Simulation summary

Crystal; Space group; Case; Method; Volume [Å³/atom]; observed
In4P3As; R-3m; -; GFN1-xTB (tight binding); 19.8; -
CdInAlO₄; R3m; at a pressure of 4.5 GPa; MACE-MPA-0+D3(BJ) (machine-learned potential); 12.1; -
hafnon (hafnium silicate); -; -; PBE; 11.0; volume = 10.73 Å³/atom (diffraction)
W₆Mo; Fmmm; +2% (010) biaxial strain; PET-OMat-S (machine-learned potential); 16.5; -
Ti₃O; P312; -2% (0001) biaxial strain; CHGNet 0.3.0 (machine-learned potential); 13.5; unstrained Ti3O (P-31c): volume = 13.72 Å³/atom (diffraction)
BaSrZr₂O₆; Amm2; +1.5% (001) biaxial strain; SevenNet-l3i5 (machine-learned potential); 15.4; -
InBN₂; R3; at a pressure of 10 GPa; r2SCAN+D3(BJ); 11.1; -
CuAlW2O8; P2; -; PBEsol; 10.3; -
ZnGeN₂ (zinc germanium nitride); P6̄m2; -; LDA; 12.3; ZnGeN2 (Pna21): volume = 11.40 Å³/atom (diffraction)
LaAsTe₃; P2₁/m; uniaxial strain ε = +1.5% along [100]; LDA; 29.5; -
InGa₂AsSb₂; Cm; -; PBEsol; 28.4; -
diamond-cubic germanium; -; -; GFN1-xTB (tight binding); 24.4; volume = 22.63 Å³/atom (diffraction)